Calculated properties

1. cubic Rh₄KAs₁₂ (space group Im-3): r2SCAN+rVV10 rigidity modulus 80 GPa, E 197 GPa
2. cubic Fe₆W₆C (space group Fd-3m): DFT-r2SCAN D_calc 14.40 g/cm^3, E_hull (compound itself excluded from the hull) 76 meV atom⁻¹, cohesive energy (E_coh) 6.37 eV/atom, electronic density of states at the Fermi level N(E_F) 0.59 per eV per atom
3. Tb2PdAg (space group Fm-3m): DFT-r2SCAN atomic volume 22.5 Å³ per atom
4. monoclinic VPaO₅ (space group C2/c): DFT-r2SCAN bulk modulus B 33 GPa
5. wolframite-type InVO4 (space group P2/c): r2SCAN+rVV10 atomic volume 10.9 Å³ per atom; vs measured: InVO4 (Cmcm): volume 13.53 Å³/atom (diffraction)
6. alpha-PbO2 (space group Pbcn), interstitial Ag: DFT-r2SCAN E_b of one added Ag atom -1.31 eV, relaxation volume of one Ag interstitial 23.1 Å^3, ΔM_tot of the cell on adding one Ag atom 0.00 Bohr magnetons
7. orthorhombic Rh₂Ca₃Sb₃ (space group Cmcm): DFT-r2SCAN (remark: another defect is cheaper) formation energy E_f of the most favorable swap defect between two different elements 2.41 eV
8. triclinic Ti₅Mg₄AgO₁₆ (space group P1): DFT-r2SCAN rigidity modulus 60 GPa, E 157 GPa
9. tetragonal BiZrMg (space group P4/nmm): DFT-PBEsol D_calc 7.53 g/cm^3, E_hull (compound itself excluded from the hull) -85 meV atom⁻¹, electronic density of states at the Fermi level N(E_F) 0.25 per eV per atom
10. orthorhombic Ag₂S (space group Cmcm): r2SCAN+rVV10 calculated bandgap 1.07 eV; vs measured: Ag2S (P21/c): band gap 1.1 eV (approximate)
11. BaGa2B2O7 (space group Cmcm): an optimally tuned hybrid (PBE-based) tuned short-range exact-exchange admixture 28.5 %, mean-square spread of the Wannier orbital chosen for optimal tuning 1.27 Å²
12. tetragonal Al₃Nb₂ (space group I4/mmm): DFT-r2SCAN (remark: the magnetic order is undecided) total magnetic moment per atom 0.07 μB/atom
13. Y2Nb2C3 (space group C2/m), (001) surface: DFT-r2SCAN work function Φ 3.70 eV
14. tetragonal TiHf₂N₃ (space group I4/mmm): DFT-r2SCAN heat of formation -1.90 eV/atom
15. monoclinic In₂AgSbTe₂ (space group Cm): r2SCAN+rVV10 total magnetic moment per atom 0.00 μB/atom
16. rhombohedral CaSbO₃ (space group R3): DFT-r2SCAN D_calc 4.85 g/cm^3, E_hull (compound itself excluded from the hull) 143 meV atom⁻¹, cohesive energy (E_coh) 4.83 eV/atom
17. Ba2Ga2O5 (space group Pbca), compare: mixture: RPBE RPBE equilibrium volume 17.18 Å³ per atom, RPBE formation energy -2.146 eV/atom
18. TlSrCl3 (space group Pnma): DFT-r2SCAN total magnetic moment per atom 0.00 μB/atom
19. rhombohedral HfSc₁₆Bi₁₅S₄₈ (space group R3): DFT-r2SCAN (remark: the magnetic order is undecided) total magnetic moment per atom 0.01 μB/atom
20. Ca2Ni7ZnP3 (space group I-4m2): DFT-r2SCAN (remark: the magnetic order is undecided) total magnetic moment per atom 0.00 μB/atom
21. orthorhombic TbGeBi (space group Cmcm): r2SCAN+rVV10 heat of formation -0.70 eV/atom
22. orthorhombic PdBaO₂ (space group Cmcm): DFT-r2SCAN atomic volume 19.0 Å³ per atom
23. monoclinic Cu₂GeO₃ (space group Cc), point defect Si_{Ge}: the study of a defect (r2SCAN, against HSE06's band edges) ΔH_f of the defect at E_F = E_VBM + E_g/2 in its most favorable growth limit 0.01 eV, ΔH_f of the defect at E_F = E_VBM + E_g/2 on its energetically preferred site, in its most favorable growth limit 0.01 eV
24. orthorhombic ZnPtZr(2 1 0) surface (space group Pnma), slab: large: DFT-r2SCAN E_ads(H) from r2SCAN -0.56 eV, E_ads(O) from r2SCAN -1.82 eV, r2SCAN adsorption energy of H relative to that of O 1.25 eV
25. trigonal RhMn₂Te₆ (space group P-31m): DFT-r2SCAN atomic volume 26.6 Å³ per atom
26. triclinic RuCd₁₆Hg₁₅O₁₆Se₁₆ (space group P1): DFT-r2SCAN bulk modulus B 56 GPa
27. KNd2NbO6 (space group P21/c): r2SCAN+rVV10 D_calc 5.75 g/cm^3, E_hull (compound itself excluded from the hull) 92 meV atom⁻¹
28. β-Y2Si2O7 (space group C2/m), (110) surface: the study of adsorption in HSE06+D4 (starting from r2SCAN's structures) adsorption energy E_ads of OH calculated using HSE06 with the D4 dispersion correction 1.72 eV
29. orthorhombic NiLa₃(0 0 1) surface (space group Pnma), spin-paired calculation: r2SCAN+rVV10 work function Φ 3.07 eV
30. tetragonal MoZr₂Si₂ (space group P4/mbm): DFT-r2SCAN rigidity modulus 110 GPa, E 272 GPa
31. monoclinic Ga₁₅IrSi₈Te₈ (space group C2): r2SCAN+rVV10 D_calc 5.12 g/cm^3, E_hull (compound itself excluded from the hull) 123 meV atom⁻¹, cohesive energy (E_coh) 3.63 eV/atom, electronic density of states at the Fermi level N(E_F) 0.11 per eV per atom
32. orthorhombic AlIn₂Pd₅ (space group Pbam): DFT-r2SCAN D_calc 10.28 g/cm^3, E_hull (compound itself excluded from the hull) 4 meV atom⁻¹, cohesive energy (E_coh) 4.28 eV/atom, electronic density of states at the Fermi level N(E_F) 0.35 per eV per atom